DFT results

PBE+D3(BJ) run on InB3N3P [Pmm2, no. 25] finished: formation energy = -0.04 eV/atom
MACE-MPA-0 (machine-learned potential) run on Ge3Si3N8 [R3], -1.2% biaxial strain in the (10-10) plane finished: energy relative to the unstrained cell = 4.175 meV/atom, mean in-plane stress, positive in tension = -5.240 GPa
r²SCAN run on Zr4AgCu [C2/m], +2.25% biaxial strain in the (010) plane, other dimensions held finished: mean distance to the nearest neighbour = 2.961 Å, shortest distance from Cu to its first shell of neighbours = 2.938 Å, longest distance from Cu to its first shell of neighbours = 3.337 Å
GGA-PBE run on ZrSn3S8, sheet, -1.5% uniaxial strain in its plane, at right angles to a shortest lattice vector finished: transverse strain in the plane = 0.353 %
rev-vdW-DF2 run on B11 TiCu, at 4 GPa finished: density of states within about 0.2 eV of the Fermi level = 0.601 states/eV per atom, mean Fermi velocity = 3.821 10⁵ m/s
GGA-PBEsol run on TiPdAgAl [F-43m, no. 216] finished: density of states within about 0.2 eV of the Fermi level = 0.539 states/eV per atom, mean Fermi velocity = 2.411 10⁵ m/s
MACE-MPA-0 (machine-learned potential) run on GaAlAs2 [Cm, no. 8] finished: volume = 23.6 Å³/atom
GGA-PBE run on orthorhombic LaScO3, -2% biaxial strain in the (001) plane finished: mean electron effective mass = 1.13 m_e
GGA-PBE run on Pb2AlTaO6 [P4/mmm, no. 123], at 8 GPa finished: theoretical smallest direct gap = 1.411 eV
GGA-PBE run on In2GaSb3 [I-4m2, no. 119] finished: formation energy = -0.13 eV/atom
optB86b-vdW run on K2PtCl6-type Rb2WCl6, -3% biaxial strain in the (111) plane, other dimensions held finished: theoretical band gap = 0.00 eV
GGA-PBEsol run on La2Ti2O7 [Cmc2_1, no. 36], -3.6% uniaxial strain along [010] finished: lattice constant a = 3.926 Å, lattice constant b = 24.52 Å, lattice constant c = 5.567 Å, density = 6.018 g/cm³, mean distance to the nearest neighbour = 1.965 Å, shortest distance from O to its first shell of neighbours = 1.777 Å; vs measured: unstrained La2Ti2O7 (P21): density 5.6 g/cm³
GGA-PBE run on Bi3Ge [Cm] finished: volume = 32.5 Å³/atom
GGA-PBE run on MnCoP [Pnma, no. 62] finished: longest distance from P to its first shell of neighbours = 2.518 Å
GGA-PBE run on WMo7N8 [P3m1], -3% biaxial strain in the (0001) plane finished: volume = 9.7 Å³/atom
GGA-PBE run on rocksalt CrN [Fm-3m, no. 225] (remark: not the ground state) finished: elastic constant C12 = 116.0 GPa, elastic constant C44 = 90.62 GPa, largest spin moment on one atom = 2.447 μB, Poisson's ratio (Hill average) = 0.280, longitudinal speed of sound in a polycrystal = 7.446 km/s, transverse speed of sound in a polycrystal = 4.119 km/s; vs measured: ordered moment 2.4 μB (for Cr, in the orthorhombic phase below the Néel point, by neutron diffraction); CrN (Fm-3m): Poisson's ratio 0.22 (film)